First-principles data

monoclinic Pb$_{2}$Sn$_{2}$SeTe$_{2}$S (space group Pm, monoclinic)
functional: sX-LDA
median energy of the optical transitions: 1.858 eV

CsB2TaO6 (space group Pmn21), S substituting for O (site 1 of 4), 1 in 24
functional: LDA
computed widest gap near the Fermi level: 2.633 eV
computed gap between filled and empty levels: 2.633 eV

orthorhombic yttrium gallium telluride Y$_{2}$GaTe (space group Cmcm, orthorhombic)
functional: r2SCAN
lattice constant a: 4.367 Å
lattice constant b: 23.29 Å
lattice constant c: 4.172 Å
density: 5.872 g/cm³
mean distance to the nearest neighbour: 2.969 Å
shortest distance between two atoms: 2.715 Å

tetragonal Fe-Ir compound Fe$_{3}$Ir (space group P4/mmm, tetragonal)
functional: r2SCAN+rVV10
density of states within about 0.4 eV of the Fermi level: 0.449 states/eV per atom
spin polarisation near the Fermi level: -27.09 %
largest spin moment on one atom: 3.066 μB

BaIrO3 (space group P63mc)
functional: r2SCAN
volume: 15 Å³ per atom
experiment: BaIrO3 (Pm-3m): volume = 13.79 Å³/atom (diffraction)

bcc chromium, $\mathrm{Co_{Cr}}$ defect, doped with 12.5% cobalt
functional: r2SCAN
density of states within about 0.4 eV of the Fermi level: 0.846 states/eV per atom
spin polarisation near the Fermi level: -0.71 %
net spin moment of the cell: 1.869 μB
largest spin moment on one atom: 1.658 μB

tetragonal Zn$_{3}$S$_{2}$Se (space group I-4m2, tetragonal), $\mathrm{O_{i}}^{0}$ defect, 30-atom simulation cell, with respect to the elemental phases
functional: r2SCAN+D3(BJ)-ATM
defect formation energy: 0.2 eV

tetragonal iron aluminum boride Fe$_{4}$Al$_{3}$B$_{2}$ (space group P4/mmm, tetragonal), $\mathrm{Pt_{Fe}}$ defect (14-fold site), 1 of 16 replaced
functional: HSE12s
density of states within about 0.4 eV of the Fermi level: 0.076 states/eV per atom

cubic Ta-Mn-Co compound TaMnCo$_{2}$ (space group Fm-3m, cubic)
functional: r2SCAN
density of states within about 0.4 eV of the Fermi level: 0.433 states/eV per atom
spin polarisation near the Fermi level: 75.18 %
largest spin moment on one atom: 3.650 μB

hexagonal Ti$_{3}$SiN$_{2}$ (space group P6$_{3}$/mmc, hexagonal)
functional: r2SCAN
lattice constant a: 2.970 Å
lattice constant c: 17.76 Å

rhombohedral Os$_{4}$SiGe$_{3}$ (space group R3, rhombohedral)
functional: HSE06
hole mass (harmonic mean over directions): 0.746 m_e
median energy of the optical transitions: 4.480 eV
energy of mixing from OsGe and OsSi in the P213 structure: 9.401 meV/atom

tetragonal uranium copper arsenide U$_{2}$Cu$_{4}$As$_{5}$(101) slab (space group I4/mmm, tetragonal), 3.9 Å thick
functional: SevenNet-l3i5 (machine-learned potential)
surface energy: 1.0 J/m²

monoclinic Ga$_{3}$Al$_{2}$N$_{2}$Sb$_{3}$(010) slab (space group Cm, monoclinic), 5.7 Å thick
functional: vdW-DF3-opt2
remark: doubtful: it includes the strain energy of another functional's geometry
surface energy: 0.4 J/m²

monoclinic Cu$_{2}$ZrSSeTe(001) slab (space group C2/m, monoclinic), 21.1 Å thick
functional: HSE06
electron affinity: 3.7 eV

rhombohedral Sb$_{2}$STe$_{2}$ (space group R-3m, rhombohedral)
functional: PET-OMat-S (machine-learned potential)
remark: doubtful: it includes the strain energy of another functional's geometry
energy of formation: -0.2 eV per atom

Cu2CoGeS4 (space group I-42m), Al substituting for Ge, 1 in 4
functional: PBEsol
remark: not the ground state
substitution energy: -1.6 eV